Calculated properties

Calculations on Na2H2ClF3 in Pm, no. 6 ((001) in-plane biaxial strain of +1.5%) with DFT-HSE06 yield a calculated band gap of 6.2 eV. With DFT-HSE06, we obtain for CaLaPdAg in F-43m, no. 216 a V/N of 25 Å³ per atom. With DFT-PBEsol, we obtain for La2AgAl7 in P4mm, no. 99 a ρ(300 K) of 39 μΩ cm. Calculations on Cd3ZnO4 in I4/mmm, no. 139 with vdW-DF yield an average DOS within approximately ±0.2 eV of the Fermi level of 0.143 states/eV per atom. Calculations on RhCuTe4 in P2/m, no. 10 with PBEsol+DMFT yield a largest persistent d-electron local moment in the paramagnet of 0.043 μ_B, a maximum short-time (τ = 0) d-shell moment of 1.144 μ_B and a mass enhancement m*/m of 1.020. Experimentally, KCN (Fm-3m) has a formation enthalpy of -113 kJ/mol (298 K). Calculations on KCN in Cc with PET-OMat-S (machine-learned potential) yield an E_form of -0.4 eV atom⁻¹. Experimentally, CdS (P63mc) has a volume of 25.12 Å³/atom (diffraction). With DFT-PBEsol, we obtain for wurtzite CdS in P6_3mc, no. 186 a V/N of 25 Å³ per atom. With rSCAN, we obtain for Y2CuAu in Fm-3m, no. 225 (with the lattice vectors of Y2CuGa) a calculated band gap of 0.0 eV. Calculations on NbWAl in I4mm, no. 107 (with the lattice vectors of VWAl) with AM05 yield a calculated band gap of 0.0 eV. Calculations on AuAsO4 in C2/c, no. 15 with DFT-PBEsol (remark: doubtful: it relaxed to a cell whose proportions differ from the given one's by over 8%) yield an average ε_∞ of 4.194 and a zero-frequency electronic refractive index (directional average) of 2.048. Calculations on TiAuZn2 in Fm-3m with vdW-DF-cx yield an average DOS within approximately ±0.2 eV of the Fermi level of 0.751 states/eV per atom and an average Fermi velocity of 2.727 10⁵ m/s. Calculations on Pt2Si in I4/mmm, no. 139 ((100) in-plane biaxial strain of -2.4%) with BLYP yield an average DOS within approximately ±0.2 eV of the Fermi level of 0.279 states/eV per atom, an average Fermi velocity of 9.789 10⁵ m/s, a strain-induced change in total energy of 9.711 meV/atom and a ⟨σ_∥⟩ (tension positive) of -3.790 GPa. With PBEsol+DMFT, we obtain for FePtNi2 in P4/mmm a largest persistent d-electron local moment in the paramagnet of 2.699 μ_B and a maximum short-time (τ = 0) d-shell moment of 2.880 μ_B. With GAM, we obtain for Ti4W in I4/m, no. 87 a calculated band gap of 0.0 eV. Calculations on MnCuFe2Pt2Ni6 in I4mm, no. 107 with DFT-PBEsol yield an average DOS within approximately ±0.4 eV of the Fermi level of 1.087 states/eV per atom, a near-E_F spin polarization of -26.77 %, a polycrystalline shear modulus in the Voigt-Reuss-Hill approximation of 91.47 GPa, an isotropic Young's modulus in the Voigt–Reuss–Hill (VRH) scheme of 239.9 GPa, a highest zone-center phonon frequency of the computed cell of 286.5 1/cm and a maximum local spin moment of 3.328 μ_B. As measured, unstrained PtGa2 (Fm-3m) has a resistivity of 19.05 μΩ cm (single crystal, 293 K, four-probe). With DFT-PBEsol, we obtain for fluorite-type PtGa2 (+1% uniaxial deformation along [001]) a ρ(300 K) of 11 μΩ cm. Calculations on PbSi5 in C2/m, no. 12 with DFT-r2SCAN yield a lowest zone-centre optic mode frequency (negative when imaginary) of 41.32 1/cm. Calculations on TeO3 in R-3c, no. 167 (4 GPa) with DFT-PBEsol (remark: without LO-TO splitting) yield a top zone-centre optical mode of 814 1/cm. When unstrained LaCuO3 (R-3c) is measured, the volume is 11.54 Å³/atom (diffraction). Calculations on LaCuO3 in R-3c (-2.4% uniaxial strain along [0001]) with mBEEF yield a V/N of 11 Å³ per atom. With PET-OMat-S (machine-learned potential), we obtain for AgY4Ga3 in P4/mmm, no. 123 an elastic stiffness coefficient c44 of 47.66 GPa, a Poisson's ratio from the Hill-averaged bulk and shear moduli of 0.315, an aggregate compressional wave velocity V_P of 4.066 km/s, a shear sound speed (polycrystalline) of 2.113 km/s and a θ_D from elastic constants of 246.5 K. Calculations on Mo2Ru2CN in Pm with DFT (LDA) yield a V/N of 11 Å³ per atom. Calculations on Al2GeS in I-42d, no. 122 with DFT-PBEsol yield a calculated band gap of 1.1 eV. Calculations on BaCaMg in I4mm with DFT-HSE06 yield a compression modulus of 16 GPa. Calculations on Zr5TiSn2 in I4/mmm with DFT (LDA) yield a calculated band gap of 0.0 eV. Calculations on ZrIrCoAl in F-43m, no. 216 ((001) in-plane biaxial strain of -1.2%) with DFT-HSE06 yield a net spin moment of 0.2 Bohr magnetons per atom. Calculations on In2Al2N3Sb in Pm, no. 6 ((100) in-plane biaxial strain of +3%) with DFT-PBEsol (remark: without LO-TO splitting) yield a top zone-centre optical mode of 681 1/cm. With DFT-HSE06, we obtain for Zn5S2SeTe2 in R3m, no. 160 (+0.5% uniaxial deformation along [1-100]) (remark: without LO-TO splitting) a top zone-centre optical mode of 325 1/cm. Calculations on RbTlBa2Br6 in R3, no. 146 with DFT-PBEsol yield an ε(0) of 7. Experimentally, unstrained CdIn2O4 (Fd-3m) has a volume of 13.75 Å³/atom (diffraction). With PBE0, we obtain for cubic spinel CdIn2O4 (+0.5% uniaxial deformation along [001]) a V/N of 14 Å³ per atom. Experimentally, LuVO4 (I41/a) at ambient pressure has a highest zone-centre phonon of 830 cm⁻¹ (Raman). Calculations on scheelite-type LuVO4 in I41/a (at 20 GPa) with DFT-PBEsol (remark: without LO-TO splitting) yield a top zone-centre optical mode of 881 1/cm. Calculations on Ti2Si3 in Fdd2, no. 43 with rSCAN (remark: doubtful: it includes the strain energy of another functional's geometry) yield an E_form of -0.5 eV atom⁻¹. With optB88-vdW, we obtain for Ni2PtPd in P4/mmm, no. 123 a V/N of 13 Å³ per atom.